Calculated properties

Formula	Space group	Case	Functional	Remark	Calculated band gap [eV]	experiment
Fe₄Co intermetallic	No. 12	(100)-oriented surface, 11.4 Å film	DFT-PBEsol	-	0.00	-
Li4AlTaO6	Amm2	(010) surface, 5.2 Å film	HSE06@PBE	-	5.17	-
Mo₃Se₅S	No. 8	-	HSE06@PBE	-	1.16	-
ordered Al₀.₅Ga₀.₅Cl₃	No. 5	-	DFT (LDA)	-	3.45	-
sodium lithium cadmium chloride (NaLi₅CdCl₈)	No. 71	-	DFT-PBE	-	4.16	-
TaCr₃CN₃	No. 156	-	DFT-PBEsol	-	0.00	-
AlBSbAs	No. 6	-	LAK	-	0.00	-
In₃N₂As	No. 44	(100)-oriented surface, 3.7 Å film	DFT-PBEsol	-	1.42	-
Sn₃S₂Se₄	No. 8	-	PBE+D3(BJ)	-	0.57	-
CaLi₂ intermetallic	No. 139	(100)-oriented surface, 5.7 Å film	PW91	-	0.00	-
PbCsBrCl₂ perovskite	No. 123	-	HSE03	-	2.37	PbCsBrCl2 (alloy, Pnma): band gap = 2.88 eV
zirconium monosulfide (ZrS)	-	(110) surface slab, about 8 Å thick, with Te for the outermost S	DFT-PBEsol	-	0.00	-
zinc blende cadmium(II) telluride	-	-	DFT-HSE06	-	1.36	band gap = 1.45 eV (cubic)
rock-salt ScS	Fm-3m	(110) surface, 7.3 Å film	DFT-PBEsol	-	0.00	bulk ScS (Fm-3m): band gap = 0 eV (a metal, no gap)
ordered In₀.₅Ga₀.₅P₀.₅Sb₀.₅	No. 160	(11-20)-oriented surface, 8.4 Å film	PW91	-	0.91	-
tin silicide (SnSi₅)	No. 119	-	DFT (LDA)	-	0.21	-
Cd2MgSeTe2	P3m1	(11-20) surface, 6.8 Å film	HSE06@PBE	-	2.35	-
Ba2TiSnO6	Fm-3m	-	DFT-PBE	-	2.57	-
rutile germanium(IV) oxide	-	(100)-oriented surface, 13.3 Å film	HSE06@PBE	-	3.65	bulk GeO2 (rutile, P42/mnm): band gap = 4.68 eV
Al₃BAs₄	No. 160	(11-20)-oriented surface, 9.6 Å film	DFT (LDA)	-	0.47	-
KH₂OBr₂Cl	No. 7	-	DFT-PBEsol	-	2.34	-
epsilon-indium(II) selenide	-	isolated sheet, 1 layer	HSE06@PBE	-	2.38	InSe (P-6m2): optical gap = 1.9 eV (film, 2 layers, 300 K, photoluminescence)
GaBNAs	No. 156	-	DFT-PBEsol	-	0.00	-
ordered RuGe₀.₅Si₀.₅	-	(100) surface slab, about 10 Å thick, with Pd for the outermost Ge	HSEsol	-	0.00	-
ordered NiGe₀.₅Si₀.₅	No. 31	(010)-oriented surface, 10.5 Å film	DFT-PBEsol	-	0.00	-
ordered In₀.₅Ga₀.₅P₀.₅As₀.₅	No. 31	-	DFT (LDA)	doubtful: the gap is so narrow that the bands may be crossed or inverted	0.04	-
caesium tetrachlorozincate (Cs₂ZnCl₄)	No. 11	-	vdW-DF-cx	-	4.70	-
K2NaCl3	P-3m1	(11-20) surface, 6.5 Å film	HSE06@PBE	-	5.37	-
ZrSiC2	R3m	(11-20) surface, 6.6 Å film	DFT-HSE06	-	1.43	-
ordered PbZr₀.₅Ti₀.₅O₃	No. 38	(010)-oriented surface, 8.0 Å film	HSEsol	-	3.78	-
potassium platinum carbide (K₂PtC₂)	No. 164	(11-20)-oriented surface, 5.1 Å film	HSE06@PBE	-	1.42	-
MgO	Fm-3m	(110) surface, 15.0 Å film	DFT (LDA)	-	2.10	bulk MgO (rock salt, Fm-3m): band gap = 7.83 eV